First-principles data

Pb₂SnSeTe₂ (space group C2) by PBE0 => calculated Eg 1.2 eV
ZnO (space group F4̄3m), uniaxial strain ε = -2.4% along [001] by PBEsol0 (remark: without LO-TO splitting) => highest-frequency Γ mode without LO–TO splitting 415 cm⁻¹ [experiment: ZnO (P63mc): highest zone-centre phonon 552 cm⁻¹ (the silent B1 mode, at 10 K, by inelastic neutron scattering, on a single crystal)]
Ga4AlP3As2 (space group R3m), -1.5% biaxial strain in the (10-10) plane by DFT-r2SCAN => energy relative to the unstrained structure 5.396 meV per atom, average in-plane normal stress (+ tensile, − compressive) -2.759 GPa
L12 TaCo₃, ε_biax = +1.5% in the (001) plane by DFT-HSE06 => calculated Eg 0.0 eV
ordered K₀.₅Na₀.₅SrBr₃ (space group R3) by DFT-HSE06 => calculated Eg^dir 5.672 eV
AgAl (space group P4/nmm) by PET-OMAD-S (machine-learned potential) => mean atomic volume 16 A^3/atom [experiment: AgAl (R-3m): volume 17.18 Å³/atom (diffraction)]
K2GaBiO4 (space group P2/m) by vdW-DF3-opt2 => calculated Eg 1.4 eV
MgTaRuIr (space group F4̄3m) by DFT-r2SCAN => longitudinal wave speed cL in a polycrystal 5.478 km s⁻¹, polycrystalline shear wave velocity 3.103 km s⁻¹, Debye temperature (elastic) 415.0 K
RbIO₃ (space group R3c) by DFT (LDA) => mean atomic volume 17 A^3/atom [experiment: RbIO3 (Pm-3m): volume 18.47 Å³/atom (diffraction)]
Mg6TaNbN6 (space group Amm2) by LDA+SOC => formation energy from the elements -1.0 eV per atom
GaAlIn₂NAs₃ (space group Pmm2) by DFT-r2SCAN => formation energy from the elements -0.3 eV per atom
BaZn₂AgGa (space group I4mm) by DFT-HSE06 => calculated Eg 0.0 eV
ordered Ta₂.₅Nb₀.₅IrNi₂ (space group I4/mmm) by SOGGA => density of electronic states g(E) within roughly 0.4 eV on either side of the Fermi level 0.894 states/eV per atom, mixing enthalpy with respect to P4/mmm Nb₃IrNi₂ and P4/mmm Ta₃IrNi₂ -2.171 meV per atom
ordered Ca₀.₂₅Sr₀.₇₅S (space group P4/mmm), ε_biax = -1.5% in the (100) plane by DFT-PBEsol => energy relative to the unstrained structure 4.140 meV per atom, average in-plane normal stress (+ tensile, − compressive) -1.765 GPa
ordered Hf₀.₂₅Ti₀.₇₅N (space group Pmm2) by DFT-r2SCAN => ρ_calc 7.807 g cm⁻³, nearest-neighbor distance averaged over all atoms 2.140 Å, lattice constant a 2.992 Å, b-axis length 5.198 Å, c-axis lattice parameter 5.172 Å, mean distance d_avg of the 6 nearest atoms from the Ti site 2.149 Å
ordered Sn₀.₃₇₅Si₀.₆₂₅ (space group R3m) by LAK => density of electronic states g(E) within roughly 0.2 eV on either side of the Fermi level 0.137 states/eV per atom
BaCaZnS₃ (space group Cmcm) by DFT-HSE06 => calculated Eg 3.2 eV
ordered BeCd₀.₅Zn₁.₅Se₃ (space group P3m1) by DFT-PBEsol => ε(0) 10
YZn4Ag (space group F-43m) by PET-OMat-S (machine-learned potential) (remark: doubtful: the cell is unstable against strain in DFT) => C11 40.61 GPa, C12 80.08 GPa, C44 8.57 GPa
ordered AlP₀.₅Sb₀.₅ (space group R3m), ε_biax = -1.2% in the (0001) plane by DFT-r2SCAN => perpendicular strain ε⊥ along the (0001) normal 0.593 %
Mg₂Cd₄S₃Se₃ (space group Cm) by DFT-r2SCAN => mean atomic volume 21 A^3/atom
Zr2ZnAl (space group Cmmm) by DFT-HSE06 (remark: doubtful: it includes the strain energy of another functional's geometry) => formation energy from the elements -0.4 eV per atom
ordered Mg₀.₂Cd₀.₄Zn₀.₄S (space group R3m) by PET-MAD-S 1.6 (machine-learned potential) => K0 64 GPa
Pd₃MgIn₂ (space group P3̄m1) by DFT-HSE06 => mean atomic volume 17 A^3/atom
ordered Hf₀.₅Ti₀.₅NbGe (space group I4mm) by PET-MAD-S 1.6 (machine-learned potential) (remark: without LO-TO splitting) => highest-frequency Γ mode without LO–TO splitting 276 cm⁻¹
Sr₂CdO₂ClBr (space group I4mm) by DD-PBE0 => calculated Eg^dir 5.210 eV
Sc₆As₃Te₂Se (space group C2/m) by PET-MAD-S 1.6 (machine-learned potential) => formation energy from the elements -1.6 eV per atom
ordered In₀.₂Ga₀.₈Sb (space group Imm2) by PET-OMat-S (machine-learned potential) => formation energy from the elements -0.1 eV per atom
Hf₃Ru₂Au (space group P4/mmm) by MACE-MPA-0 (machine-learned potential) => formation energy from the elements -0.7 eV per atom
Fe₄As₃PTe₄ (space group P1) by MACE-MPA-0 (machine-learned potential) => polycrystalline shear wave velocity 3.065 km s⁻¹, Debye temperature (elastic) 384.6 K
ordered Sc₀.₅Al₀.₅N (space group P4/mmm) by DD-PBE0 => calculated Eg^dir 1.396 eV
InAuSb₂ (space group P4̄m2), same cell size and shape as InGaSb₂ by HLE17 => density of electronic states g(E) within roughly 0.2 eV on either side of the Fermi level 0.605 states/eV per atom